Crystal; Case; Theory; Remark; ω_max(Γ) [cm⁻¹]; experimental value
3C-SiC; uniaxial strain ∥ [110]: +0.8%; GGA-PBEsol; without LO-TO splitting; 788; unstrained SiC (3C (zinc blende), F-43m): highest zone-centre phonon 797.5 cm⁻¹ (292 K, FTIR reflectance)